Calculated properties

1. KIn₄ intermetallic [No. 139]: DFT (PBEsol) (remark: without LO-TO splitting) maximum zone-center phonon frequency (no LO-TO splitting) 163 cm^-1
2. anhydrite II (CaSO₄): DFT (r2SCAN) (remark: without LO-TO splitting) maximum zone-center phonon frequency (no LO-TO splitting) 1152 cm^-1; vs measured: highest zone-centre phonon 1160 cm⁻¹ (Raman)
3. ordered Mg₀.₇₅Cd₀.₂₅ [No. 225]: DFT (r2SCAN) (remark: without LO-TO splitting) maximum zone-center phonon frequency (no LO-TO splitting) 243 cm^-1
4. In2Ti2O7 [C2/m], -2% biaxial strain in the (001) plane: hybrid DFT (HSE06) (remark: without LO-TO splitting) maximum zone-center phonon frequency (no LO-TO splitting) 917 cm^-1
5. TiPtS₂Se₂ [No. 164], at a pressure of 4.5 GPa: BEEF-vdW (remark: without LO-TO splitting) maximum zone-center phonon frequency (no LO-TO splitting) 334 cm^-1
6. Li₂HgSnSeTe₃ [No. 8], [010] axis strained uniaxially by +2.4%: DFT (PBEsol) (remark: without LO-TO splitting) maximum zone-center phonon frequency (no LO-TO splitting) 371 cm^-1
7. lanthanum nitride (La₄N₃) [No. 221]: PET-MAD-S 1.6 (machine-learned potential) (remark: without LO-TO splitting) maximum zone-center phonon frequency (no LO-TO splitting) 248 cm^-1
8. copper indium aluminum selenide (CuIn₄AlSe₈) [No. 111]: hybrid DFT (HSE06) (remark: without LO-TO splitting) maximum zone-center phonon frequency (no LO-TO splitting) 367 cm^-1
9. In2BNP2 [Cm], -2.25% uniaxial strain along [001]: hybrid DFT (HSE06) (remark: without LO-TO splitting) maximum zone-center phonon frequency (no LO-TO splitting) 952 cm^-1
10. Ca₃Se₂Te [No. 164]: PET-OMAD-S (machine-learned potential) (remark: without LO-TO splitting) maximum zone-center phonon frequency (no LO-TO splitting) 245 cm^-1
11. lead silver selenide (PbAg₂Se₂) [No. 164]: vdW-DF-C09 (remark: without LO-TO splitting) maximum zone-center phonon frequency (no LO-TO splitting) 171 cm^-1
12. Sr₆Bi₃IBr₂ [No. 12]: MACE-MPA-0 (machine-learned potential) (remark: without LO-TO splitting) maximum zone-center phonon frequency (no LO-TO splitting) 121 cm^-1